NaPb (R-3m); optB88-vdW; volume: 30.4 Å³ per atom [experimental value: NaPb (I41/acd): volume = 31.04 Å³/atom (diffraction)]
NaTl-type InLi, lattice parameters set to LiCd values; PET-OMAD-S (machine-learned potential); lowest optical phonon at the zone centre (negative if imaginary): 149.6 cm⁻¹
GaAlO3 (R3), +2% biaxial strain in the (0001) plane; PBE+D3; theoretical smallest direct gap: 3.649 eV [experimental value: GaAlO3 (alloy, R-3c): band gap = 6.45 eV (film, XPS energy-loss onset)]
Ga2SeS, sheet; HSE06; theoretical band gap: 2.96 eV
zinc-blende InP, -0.5% biaxial strain parallel to (001); PET-OMAD-S+D3(BJ) (machine-learned potential) (remark: without LO-TO splitting); top optical phonon: 310 cm⁻¹ [experimental value: unstrained InP (zinc blende (B3), F-43m): highest zone-centre phonon = 306.9 cm⁻¹ (confocal micro-Raman)]
NbW2MoTe8 (P-6m2); r²SCAN (remark: doubtful: it includes the strain energy of another functional's geometry); energy of formation: -0.24 eV per atom
rock-salt HfC (Fm-3m); PBE; Poisson's ratio (Hill average): 0.196; longitudinal speed of sound in a polycrystal: 6.197 km/s; transverse speed of sound in a polycrystal: 3.811 km/s; elastic Debye temperature: 538.1 K [experimental value: Poisson's ratio = 0.17 (298 K, approximate value), Debye temperature = 553 K (from elastic constants, per gram-atom of alloy)]
rock-salt ScS, -1% biaxial strain parallel to (001); MACE-MPA-0 (machine-learned potential); lowest optical phonon at the zone centre (negative if imaginary): 278.7 cm⁻¹
Ga2ScYN4 (P4/mmm); PET-OMAD-S (machine-learned potential); energy of formation: -0.90 eV per atom
HgMgS2 (P3m1), -2% uniaxial strain along [0001]; PBE; lowest optical phonon at the zone centre (negative if imaginary): 46.61 cm⁻¹
Ni3CuAl4 (P4/mmm); PET-OMat-S (machine-learned potential); volume: 12.3 Å³ per atom
Co3La2 (Cmce), ε_[100] = +1%, uniaxial; PBE; lattice constant a: 4.816 Å; lattice constant b: 10.34 Å; lattice constant c: 7.711 Å; density: 7.864 g/cm³; mean distance to the nearest neighbour: 2.631 Å; shortest distance from Co to its first shell of neighbours: 2.408 Å [experimental value: Co3La2 (Cmce): a = 4.853, b = 10.35, c = 7.801 Å (diffraction, on the paper's own axes)]
In4GaAl2P7 (R3m), at 0.5 GPa; PBEsol; volume: 23.0 Å³ per atom
PtIrTi2Si4 (Pm), ε_[010] = +1%, uniaxial; PBE; theoretical band gap: 0.00 eV
ZnHg4CdTe6 (Cm); Stillinger-Weber (force field); bulk modulus: 44 GPa
MgH2MoO5 (P-1), ε = +2% along [001], all other strain components zero; PBE; mean distance to the nearest neighbour: 1.545 Å; shortest distance from Mg to its first shell of neighbours: 2.081 Å; longest distance from Mg to its first shell of neighbours: 2.247 Å
LiSbSe2 (Cm); r²SCAN (remark: doubtful: it includes the strain energy of another functional's geometry); energy of formation: -0.71 eV per atom
cubic BiK3 (Fm-3m); SCAN (remark: without LO-TO splitting); top optical phonon: 108 cm⁻¹
CsCl-type CsBr; GW (G0W0@PBE); theoretical band gap: 6.50 eV [experimental value: band gap = 7.3 eV]
WSTe (R3m), P = 4 GPa; GW (G0W0@PBEsol); theoretical band gap: 0.62 eV
TiSi (Cmmm), ε = +1.6% along [001], all other strain components zero; PET-MAD-S 1.6 (machine-learned potential); lowest optical phonon at the zone centre (negative if imaginary): 147.2 cm⁻¹
HfSi4C5 (I-4); GFN1-xTB (tight binding) (remark: doubtful); hole mass (harmonic mean over directions): 5.900 m_e
ordered Ge1.5Si1.5N4 (R3), -0.8% biaxial strain parallel to (0001); HSE06@PBE; theoretical smallest direct gap: 4.952 eV
Sb2Te3 (R-3m), P = 2 GPa; PET-MAD-S 1.6+D3(BJ) (machine-learned potential); lowest optical phonon at the zone centre (negative if imaginary): 56.24 cm⁻¹
Ti3B2Si (P63/mmc); PBEsol; density of states within about 0.4 eV of the Fermi level: 0.562 states/eV per atom
Zr2LaKO6 (I-42m); MACE-MPA-0 (machine-learned potential); energy of formation: -3.29 eV per atom
TiSc2SrO6 (R32); r²SCAN; theoretical smallest direct gap: 2.631 eV
GeSi2 (Cm); GFN1-xTB (tight binding); volume: 22.8 Å³ per atom
ZrGeO4 (Pmn21); PBE; mean electron mass: 0.38 electron masses
Mn4C2AsCl (P-6m2); PBEsol; theoretical band gap: 0.00 eV
Sn2NiCo (Pmm2), ε_[100] = +1.2%, uniaxial; PBE; theoretical band gap: 0.00 eV
SnO (Fm-3m); WC; volume: 16.2 Å³ per atom [experimental value: SnO (P4/nmm): volume = 17.48 Å³/atom (diffraction)]